Computed values

With BEEF-vdW, we obtain for SnO$_2$ (tin oxide) in I$\bar{4}$2d a second-order elastic constant C$_{33}$ of 15.34 GPa, a second-order elastic constant C$_{44}$ of 5.28 GPa, a VRH Poisson's ratio of 0.336, a polycrystalline longitudinal sound velocity of 2.450 km/s, a polycrystalline transverse sound velocity of 1.219 km/s and a Debye characteristic temperature from elastic data of 143.9 K. In the lab, SnO2 (P42/mnm) shows a Poisson's ratio of 0.29 (single crystal, Voigt-Reuss-Hill average of ultrasonic elastic constants), a longitudinal speed of sound of 7.05 km/s and a Debye temperature of 570 K. In the lab, SnO2 (rutile, P42/mnm) shows a transverse speed of sound of 3.75 km/s (polycrystal).
Calculations on NaCdF$_3$ (sodium cadmium fluoride) in R3c with DFT-PBEsol yield a second-order elastic constant C$_{33}$ of 66.68 GPa, a second-order elastic constant C$_{44}$ of 24.17 GPa, a VRH Poisson's ratio of 0.342, a polycrystalline longitudinal sound velocity of 4.348 km/s, a polycrystalline transverse sound velocity of 2.133 km/s and a Debye characteristic temperature from elastic data of 293.7 K.
Calculations on rutile HfO2 in P42/mnm with DFT-PBEsol yield a second-order elastic constant C$_{33}$ of 491.6 GPa, a second-order elastic constant C$_{44}$ of 106.1 GPa and a VRH Poisson's ratio of 0.298. As measured, HfO2 (phase not stated) has a Poisson's ratio of 0.2.
With DFT-PBEsol, we obtain for Ru2CoAl4 in P4/mmm a second-order elastic constant C$_{33}$ of 293.6 GPa, a second-order elastic constant C$_{44}$ of 79.05 GPa, a VRH Poisson's ratio of 0.285, a polycrystalline longitudinal sound velocity of 6.736 km/s, a polycrystalline transverse sound velocity of 3.693 km/s and a Debye characteristic temperature from elastic data of 508.8 K.
With DFT-PBEsol, we obtain for Zr$_4$C$_2$PSe in P$\bar{6}$m2 a second-order elastic constant C$_{33}$ of 336.5 GPa, a second-order elastic constant C$_{44}$ of 149.7 GPa, a VRH Poisson's ratio of 0.222, a polycrystalline longitudinal sound velocity of 7.118 km/s, a polycrystalline transverse sound velocity of 4.256 km/s and a Debye characteristic temperature from elastic data of 560.3 K.
With DFT-PBEsol, we obtain for TaCuSi (tantalum copper silicide) in P6$_3$/mmc (keeping the HfCuSi lattice) a second-order elastic constant C$_{33}$ of 150.9 GPa, a second-order elastic constant C$_{44}$ of 89.57 GPa, a VRH Poisson's ratio of 0.312, a polycrystalline longitudinal sound velocity of 4.704 km/s, a polycrystalline transverse sound velocity of 2.459 km/s and a Debye characteristic temperature from elastic data of 332.0 K.
With DFT-PBEsol, we obtain for MoPt$_3$Si$_5$ (molybdenum platinum silicide) in P3m1 a second-order elastic constant C$_{33}$ of 252.1 GPa, a second-order elastic constant C$_{44}$ of 31.66 GPa, a VRH Poisson's ratio of 0.415, a polycrystalline longitudinal sound velocity of 4.803 km/s, a polycrystalline transverse sound velocity of 1.826 km/s and a Debye characteristic temperature from elastic data of 244.1 K.
With DFT-PBEsol, we obtain for KTcCl$_6$ (potassium technetium chloride) in R$\bar{3}$m a second-order elastic constant C$_{33}$ of 35.23 GPa, a second-order elastic constant C$_{44}$ of 7.27 GPa, a VRH Poisson's ratio of 0.381, a polycrystalline longitudinal sound velocity of 2.715 km/s, a polycrystalline transverse sound velocity of 1.190 km/s and a Debye characteristic temperature from elastic data of 136.8 K.
Calculations on intermetallic Cu$_5$AgNi$_2$ in I4/mmm with DFT-r2SCAN yield a second-order elastic constant C$_{33}$ of 193.6 GPa, a second-order elastic constant C$_{44}$ of 89.40 GPa, a VRH Poisson's ratio of 0.350, a polycrystalline longitudinal sound velocity of 5.015 km/s, a polycrystalline transverse sound velocity of 2.408 km/s and a Debye characteristic temperature from elastic data of 353.3 K.
With DFT-HSE06, we obtain for intermetallic Gd$_2$Pd$_6$In in P$\bar{3}$m1 a second-order elastic constant C$_{33}$ of 129.2 GPa, a second-order elastic constant C$_{44}$ of 13.36 GPa, a max. atomic spin moment m$_s$ of 7.098 μ_B, a VRH Poisson's ratio of 0.392, a polycrystalline longitudinal sound velocity of 3.726 km/s and a polycrystalline transverse sound velocity of 1.568 km/s.
Calculations on HgMg3S3Te in R3m with DFT-r2SCAN yield a second-order elastic constant C$_{33}$ of 88.15 GPa, a second-order elastic constant C$_{44}$ of 13.81 GPa, a VRH Poisson's ratio of 0.352, a polycrystalline longitudinal sound velocity of 4.322 km/s, a polycrystalline transverse sound velocity of 2.064 km/s and a Debye characteristic temperature from elastic data of 234.3 K.
Calculations on KZnP (potassium zinc phosphide) in P$\bar{6}$m2 with DFT-r2SCAN yield a second-order elastic constant C$_{33}$ of 57.10 GPa, a second-order elastic constant C$_{44}$ of 16.18 GPa, a VRH Poisson's ratio of 0.216, a polycrystalline longitudinal sound velocity of 5.094 km/s, a polycrystalline transverse sound velocity of 3.066 km/s and a Debye characteristic temperature from elastic data of 348.7 K.
With DFT-PBEsol, we obtain for Au3Pd in I4/mmm (on the lattice of Au3Cu) a second-order elastic constant C$_{33}$ of 262.3 GPa, a second-order elastic constant C$_{44}$ of 65.57 GPa, a VRH Poisson's ratio of 0.405, a polycrystalline longitudinal sound velocity of 3.945 km/s, a polycrystalline transverse sound velocity of 1.579 km/s and a Debye characteristic temperature from elastic data of 212.5 K.
Calculations on Zr$_2$AuNiCu$_2$In$_2$ in P$\bar{4}$m2 with DFT-PBEsol yield a second-order elastic constant C$_{33}$ of 173.0 GPa, a second-order elastic constant C$_{44}$ of 80.94 GPa, a VRH Poisson's ratio of 0.341, a polycrystalline longitudinal sound velocity of 4.585 km/s, a polycrystalline transverse sound velocity of 2.252 km/s and a Debye characteristic temperature from elastic data of 295.6 K.
Calculations on Ti2Rh4Ni2B in I4/mmm with DFT-PBEsol yield a second-order elastic constant C$_{33}$ of 344.5 GPa, a second-order elastic constant C$_{44}$ of 93.67 GPa, a VRH Poisson's ratio of 0.323, a polycrystalline longitudinal sound velocity of 6.280 km/s, a polycrystalline transverse sound velocity of 3.210 km/s and a Debye characteristic temperature from elastic data of 462.1 K.
Calculations on Hf$_3$B$_2$ (hafnium boride) in P4/mbm with DFT-HSE06 yield a second-order elastic constant C$_{33}$ of 249.9 GPa, a second-order elastic constant C$_{44}$ of 130.2 GPa, a VRH Poisson's ratio of 0.262, a polycrystalline longitudinal sound velocity of 4.806 km/s, a polycrystalline transverse sound velocity of 2.731 km/s and a Debye characteristic temperature from elastic data of 369.4 K.